Within HSE06, ordered In$_{2}$S$_{0.5}$Se$_{0.5}$ (space group No. 12) ((001) biaxial strain, ε = +1%) is found to have a calculated energy gap of 0.0 eV.
W$_{2}$V$_{3}$C$_{5}$ (space group No. 187) was studied in HSE06, where its calculated energy gap equals 0.0 eV.
Within PBEsol, K2SO4 (space group I4/mmm) (remark: doubtful: the gap is so narrow that the bands may be crossed or inverted) is found to have a calculated energy gap of 0.1 eV.
Within HSEsol, 4Hb-TaS2 (space group P63/mmc) (+1% biaxial strain in the (0001) plane) is found to have a calculated energy gap of 0.0 eV.
ScIn2N3 (space group P-3m1) (-2.25% biaxial strain in the (0001) plane) was studied in HSE06, where its calculated energy gap equals 2.3 eV.
Within rVV10, K$_{2}$YO$_{6}$I (space group No. 225) ((001) biaxial strain, ε = +1%) is found to have a calculated energy gap of 1.7 eV.
Within WC, AgScSe$_{2}$ (space group No. 166) is found to have a calculated energy gap of 0.8 eV.
Within r2SCAN+D4, ordered Cs$_{0.4}$Li$_{0.6}$H (space group No. 12) is found to have a calculated energy gap of 3.3 eV.
Within N12-SX, Li$_{2}$BaSnTe$_{2}$Se$_{2}$ (space group No. 42) is found to have a calculated energy gap of 1.8 eV.
Within r2SCAN, Zn3CdS4 (space group P-43m) is found to have a calculated energy gap of 2.3 eV. Experiment gives Cd0.25Zn0.75S (alloy, P63mc) a band gap of 3.2 eV (film, optical absorption).
Within PBEsol, LiInSeS (space group I212121) is found to have a calculated energy gap of 1.9 eV.
ZnHgPb2O6 (space group R3) was studied in HSE06, where its calculated energy gap equals 0.4 eV.
Within rev-vdW-DF2, ε-indium monoselenide (+2.4% biaxial strain in (0001), no Poisson relaxation) is found to have a calculated energy gap of 0.0 eV. Experimentally, unstrained InSe (P-6m2) has a band gap of 1.31 eV (4 K, near-band-edge photoluminescence peak).
Within optB88-vdW, ordered PbS$_{0.6}$Te$_{0.4}$ (space group No. 12) is found to have a calculated energy gap of 0.7 eV.
Within r2SCAN, Sc$_{6}$ZnHg$_{2}$Al$_{3}$ (space group No. 65) is found to have a calculated energy gap of 0.0 eV.
LaGaSe$_{2}$ (space group No. 4) (at 2 gigapascals) was studied in AM05, where its calculated energy gap equals 0.5 eV.
thallous fluoride (space group No. 129) was studied in DD-PBE0+SOC, where its calculated energy gap equals 4.0 eV.
Within TASK, ordered Ge$_{0.125}$Si$_{0.875}$ (space group No. 156) ((10$\bar{1}$0) biaxial strain, ε = -0.5%) is found to have a calculated energy gap of 0.8 eV.
Within HSE06, SrCa$_{2}$O$_{3}$ (space group No. 164) is found to have a calculated energy gap of 5.0 eV.
Sr$_{2}$CuCoSi$_{2}$ (space group No. 115) was studied in r2SCAN, where its calculated energy gap equals 0.0 eV.
Within HSE06, Ag$_{2}$LaYSe$_{4}$ (space group No. 10) is found to have a calculated energy gap of 2.5 eV.
Within SCAN+rVV10, YNiB$_{2}$ (space group No. 38) (ε_[100] = +0.75%, uniaxial) is found to have a calculated energy gap of 0.0 eV.
Within optB88-vdW, Rb6H4IBr (space group C2/m) is found to have a calculated energy gap of 3.2 eV.
Within HSE06, wurtzite ZnO (space group P63mc) (-2% biaxial strain in the (10-10) plane) is found to have a calculated energy gap of 2.5 eV. In the lab, unstrained ZnO (wurtzite, P63mc) shows a band gap of 3.38 eV.
Within AM05, Rh$_{6}$CuNiAl$_{4}$ (space group No. 139) is found to have a calculated energy gap of 0.0 eV.
orthorhombic silicon disulfide (applied [100]–[010] shear of +1.8%) was studied in DSH (remark: doubtful: differences from other cells or methods may come from unequal k-meshes, smearings or other settings), where its calculated energy gap equals 4.7 eV.
Within HSE06, Mg2CdZnO4 (space group Cm) (+1% biaxial strain in the (001) plane, other dimensions held) is found to have a calculated energy gap of 2.9 eV.
Cu$_{2}$HfSTe$_{2}$ (space group No. 12) was studied in HSE06, where its calculated energy gap equals 1.0 eV.
Within HSE06, In$_{3}$GaP$_{2}$Sb$_{2}$ (space group No. 5) is found to have a calculated energy gap of 0.8 eV.
Within LAK, L10 CoPt (ε_[110] = +1.2%, uniaxial) is found to have a calculated energy gap of 0.0 eV. When unstrained CoPt (phase not stated) is measured, the band gap is 0 eV (metallic, no gap).
Within HSE06, Y$_{6}$MoO$_{12}$ (space group No. 148) (ε_[11$\bar{2}$0] = +1.5%, uniaxial) is found to have a calculated energy gap of 3.6 eV.
LaSc$_{3}$S$_{4}$ (space group No. 221) ((001) biaxial strain, ε = -0.75%) was studied in HSE06, where its calculated energy gap equals 0.0 eV.